Crystal & Space group & lab value & Theory & Remark & Result \\
\hline
SnZrCo$_{2}$ & P4/mmm, tetragonal & SnZrCo2 (Fm-3m): saturation moment per atom = 0.45 μB (polycrystal, SQUID magnetometry) & r²SCAN & - & largest local moment 1.48 μB; saturation magnetic polarisation J$_{s}$ 0.00 T; abs(P(E$_{F}$)) 0.00 %; energy gain of the FM state over the most stable alternative spin configuration -27 meV per magnetic atom \\
Pt$_{2}$Ni$_{3}$Fe$_{3}$ & Fmmm, orthorhombic & - & r²SCAN & - & largest local moment 3.26 μB; saturation magnetic polarisation J$_{s}$ 1.48 T; abs(P(E$_{F}$)) 55 %; energy gain of the FM state over the most stable alternative spin configuration 82 meV per magnetic atom \\
V$_{2}$TiO$_{4}$ & C2/m, monoclinic & - & r2SCAN+rVV10 & - & largest local moment 1.76 μB; saturation magnetic polarisation J$_{s}$ 0.00 T; energy gain of the FM state over the most stable alternative spin configuration -200 meV per magnetic atom \\
Ho$_{2}$CoC & Immm & - & r²SCAN & 4f moments left out & largest local moment 1.15 μB; saturation magnetic polarisation J$_{s}$ 0.00 T; abs(P(E$_{F}$)) 0.00 %; energy gain of the FM state over the most stable alternative spin configuration -32 meV per magnetic atom \\
Y2W2O7 & R3m & - & r²SCAN & - & largest local moment 1.00 μB; saturation magnetic polarisation J$_{s}$ 0.00 T; energy gain of the FM state over the most stable alternative spin configuration -14 meV per magnetic atom \\
GdCd5 & Cmmm & - & r²SCAN & - & largest local moment 7.28 μB; saturation magnetic polarisation J$_{s}$ 0.00 T; abs(P(E$_{F}$)) 0.00 %; energy gain of the FM state over the most stable alternative spin configuration -35 meV per magnetic atom \\
Pr6SiN4 & Cmcm & - & r²SCAN & 4f moments left out; the magnetic order is undecided & largest local moment 0.12 μB; saturation magnetic polarisation J$_{s}$ 0.05 T; abs(P(E$_{F}$)) 19 % \\
MoV$_{3}$O$_{6}$ & Ia-3, cubic & - & r2SCAN+U & the magnetic order is undecided & largest local moment 1.72 μB; saturation magnetic polarisation J$_{s}$ 0.16 T; energy gain of the FM state over the most stable alternative spin configuration -15 meV per magnetic atom \\